Simulation summary

Compound; Symmetry; Case; Theory; Remark; Result; experiment
TiAl3-type Pd3In; I4/mmm; Ir substituting for In, 1 in 8; MACE-MPA-0 (machine-learned potential); -; ΔE_sub 2.39 eV; -
CdZnO2; Cmc21, #36; -; BEEF-vdW; doubtful: the gap is so narrow that the bands may be crossed or inverted; theoretical band gap 0.08 eV; -
ZrInTe; I4/mmm, #139; (100) surface plane, thickness t = 4.0 Å; HSE12s; doubtful: it includes the strain energy of another functional's geometry; surface energy per unit area 0.86 J m-2; -
CuAl2Se4; I-42m, #121; (101) surface plane, thickness t = 14.3 Å; PBEsol+DMFT; -; theoretical band gap 0.00 eV; -
Hf2InC; R3m, #160; -; r2SCAN+SOC; doubtful: it includes the strain energy of another functional's geometry; formation energy from the elements -0.82 eV per atom; -
Mn23C6; Fm-3m, #225; silicon-for-carbon substitution, 1 out of 6; DFT (PBEsol); doubtful; "electronic DOS in a window of about ±0.4 eV centered on the Fermi energy 1.142 states/eV per atom; spin polarisation of the electronic states near the Fermi level 4.28 %; M_tot per cell 8.122 μ_B; maximum local spin moment 1.755 μ_B"; -
ZnV2O6; Amm2; neutral Zn-on-V antisite (7-fold site), 36-atom cell; HSE06 hybrid DFT; doubtful; theoretical maximum gap around the Fermi energy 1.589 eV; undoped ZnV2O6 (C2/m): band gap 2.09 eV (powder, diffuse reflectance)
YMnSiN; P4/nmm, #129; -; HSE06 hybrid DFT; -; theoretical band gap 0.00 eV; -
VMn2Co; Fm-3m, #225; (110) surface plane, thickness t = 6.0 Å; MS-PBEl; doubtful; net magnetization 1.46 μB/atom; -
Hg5S2Te3; I-4m2, #119; (100) surface plane, thickness t = 6.7 Å; r2SCAN meta-GGA; doubtful: the cell's symmetry or starting geometry may have kept it from a lower structure; "average nearest-neighbor distance ⟨dNN⟩ 2.645 angstrom; distance between the top and bottom atomic planes of the slab 5.113 angstrom; minimum distance between any two atoms 2.518 angstrom"; -
AuAgIn; I4mm; (110) surface, 10.1 Å film; DFT-LDA; doubtful: it includes the strain energy of another functional's geometry; surface energy per unit area 0.73 J m-2; -
Sc5Co2Au; Fmmm, #69; -; optPBE-vdW; -; electronic DOS in a window of about ±0.4 eV centered on the Fermi energy 1.113 states/eV per atom; -
InGa3N2As2; Pm, #6; -; BEEF-vdW; -; electronic DOS in a window of about ±0.4 eV centered on the Fermi energy 0.100 states/eV per atom; -
NbNi2; I4/mmm, #139; neutral niobium monovacancy, Ni-rich limit, 27-atom supercell; DFT-LDA; doubtful: it includes the strain energy of another functional's geometry; defect formation enthalpy ΔHf 3.32 eV; -
RuCu4Ni4; I4/mmm, #139; -; MACE-MPA-0 (machine-learned potential); -; incompressibility 168 GPa; -
GdRuO4; P21/c, #14; (001) surface plane, thickness t = 10.8 Å; DFT (PBEsol); "not the ground state; doubtful"; surface energy per unit area 1.01 J m-2; -
V5S8; C2/m, #12; silver-for-vanadium substitution (site 3 of 3), 1 out of 10; r2SCAN meta-GGA; -; "spin polarisation of the electronic states near the Fermi level 85.85 %; M_tot per cell 14 μ_B; maximum local spin moment 1.776 μ_B"; -
Ba2NiN2; I4/mmm, #139; (001) surface plane, thickness t = 12.6 Å; HSE06 hybrid DFT; -; "average nearest-neighbor distance ⟨dNN⟩ 2.177 angstrom; distance between the top and bottom atomic planes of the slab 10.32 angstrom; minimum distance between any two atoms 1.738 angstrom"; -
LuRhSn; P31m, #157; neutral lutetium on the rhodium site (next to 6 Lu and 3 Sn), simulation box of 27 atoms; r2SCAN meta-GGA; -; electronic DOS in a window of about ±0.4 eV centered on the Fermi energy 0.457 states/eV per atom; -
GaS; R-3m, #166; mercury-for-gallium substitution, 1 out of 14; DFT-LDA; doubtful: it includes the strain energy of another functional's geometry; ΔE_sub 1.53 eV; -
InAu2SbBi2; R3m, #160; (11-20) surface plane, thickness t = 9.4 Å; DFT (PBEsol); doubtful; electronic DOS in a window of about ±0.2 eV centered on the Fermi energy 0.496 states/eV per atom; -
D022 VNi3; -; -; DFT (PBEsol); doubtful: it relaxed to a cell whose proportions differ from the given one's by over 8%; electronic DOS in a window of about ±0.4 eV centered on the Fermi energy 0.819 states/eV per atom; -
TaNbW6; P4/mmm, #123; neutral tantalum on the niobium site, simulation box of 32 atoms; r2SCAN meta-GGA; -; electronic DOS in a window of about ±0.4 eV centered on the Fermi energy 0.386 states/eV per atom; -
Ca2AlSi; -; (010)-oriented slab, ~11 Å thick, indexed on the ordered crystal's axes, outermost Ca replaced by Li; HSE06 hybrid DFT; -; theoretical band gap 0.00 eV; -
CsSe3; P-1, #2; -; HSE06 hybrid DFT; -; theoretical band gap 2.00 eV; -
Sc4AgZn2In; R-3m, #166; -; AM05; -; electronic DOS in a window of about ±0.4 eV centered on the Fermi energy 0.874 states/eV per atom; -
InAl2P3; Cc; -; sX-LDA; -; theoretical band gap 1.92 eV; -
Cu2CdSiS2Se2; Fmm2, #42; -; HSE06 hybrid DFT; -; theoretical band gap 1.89 eV; -
Fe5Ga; C2/m, #12; -; MACE-MPA-0 (machine-learned potential); -; "isotropic shear modulus μ (Hill approximation) 78.10 GPa; Young's modulus (Voigt–Reuss–Hill average) 204.8 GPa; Γ-point frequency of the computational cell's topmost phonon branch 272.1 cm^-1; Hill-averaged Poisson ratio 0.311; longitudinal wave speed cL in a polycrystal 5.996 km s⁻¹; speed of sound (shear waves, polycrystal) 3.139 km s⁻¹"; -
WMo3Se4Te4; -; neutral molybdenum on the selenium site (site 3 of 4) in a sheet, simulation box of 72 atoms; rMS-RPBEl; -; "M_tot per cell 2 μ_B; maximum local spin moment 1.703 μ_B"; -
La4GeAs2; I-42d; Cu substituting for Ge, 1 in 4; DFT-LDA; -; electronic DOS in a window of about ±0.4 eV centered on the Fermi energy 0.820 states/eV per atom; -
Ti3NbC2N2; R3m, #160; (11-20) surface plane, thickness t = 6.1 Å; DFT (PBEsol); -; theoretical band gap 0.00 eV; -